## wurtzite mercury telluride (P6_3mc), (11-20)-plane biaxial strain: +0.75%
Stillinger-Weber (force field) results
remark: without LO-TO splitting
top zone-centre optical mode: 170 cm-1
experiment: HgTe (zinc blende, F-43m): highest zone-centre phonon 116 cm⁻¹ (film, 1.5 K, resonant Raman scattering)

## layered LiCoO2 (R-3m), +1% uniaxial strain along [0001]
PET-OMAD-S (machine-learned potential) results
remark: without LO-TO splitting
top zone-centre optical mode: 592 cm-1
experiment: unstrained LiCoO2 (R-3m): highest zone-centre phonon 594 cm⁻¹ (powder, Raman mapping)

## L10 AuAg, uniaxially strained by -1.5% along [100]
EAM (force field) results
remark: without LO-TO splitting
top zone-centre optical mode: 156 cm-1

## orthorhombic barium metaplumbate, uniaxially strained by -0.5% along [100]
DFT (PBEsol) results
remark: without LO-TO splitting
top zone-centre optical mode: 595 cm-1

## In2SeS, sheet, +1% uniaxial strain in its plane, at right angles to a shortest lattice vector
MACE-MPA-0 (machine-learned potential) results
remark: without LO-TO splitting
top zone-centre optical mode: 264 cm-1

## Cd4S3Se (P3m1)
PET-OMAD-S (machine-learned potential) results
remark: without LO-TO splitting
top zone-centre optical mode: 289 cm-1

## Th2Ga (I4/mcm)
r2SCAN meta-GGA results
remark: without LO-TO splitting
top zone-centre optical mode: 158 cm-1

## Na6CTe (P-6m2)
PET-OMat-S (machine-learned potential) results
remark: without LO-TO splitting
top zone-centre optical mode: 330 cm-1

## yttrium orthoaluminate (R32), +2.4% uniaxial deformation along [1-100], cell otherwise fixed
r2SCAN meta-GGA results
remark: without LO-TO splitting
top zone-centre optical mode: 696 cm-1

## ordered MoS0.5Se1.5 (P-3m1)
GFN1-xTB (tight binding) results
remark: doubtful: it relaxed to a cell whose proportions differ from the given one's by over 8%; without LO-TO splitting
top zone-centre optical mode: 358 cm-1

## Zr3Ti3C4 (P3m1)
MACE-MPA-0 (machine-learned potential) results
remark: without LO-TO splitting
top zone-centre optical mode: 584 cm-1

## alumina (R3m), uniaxially strained by +2.4% along [0001]
PW91 results
remark: without LO-TO splitting
top zone-centre optical mode: 840 cm-1
experiment: unstrained Al2O3 (corundum, R-3c): highest zone-centre phonon 751 cm⁻¹ (ceramic, Raman backscattering)

## ordered Sn0.25Ge0.75O2 (Cmmm), uniaxially strained by -4.5% along [001]
DFT (PBE) results
remark: without LO-TO splitting
top zone-centre optical mode: 782 cm-1

## zinc silicon nitride (P-6m2)
DFT-LDA results
remark: without LO-TO splitting
top zone-centre optical mode: 755 cm-1

## ordered Hg0.75Zn0.25S0.5Se0.5 (Cm)
Stillinger-Weber (force field) results
remark: without LO-TO splitting
top zone-centre optical mode: 395 cm-1

## hcp Fe (P63/mmc), +1% biaxial strain in the (0001) plane
DFT (PBEsol) results
remark: without LO-TO splitting
top zone-centre optical mode: 342 cm-1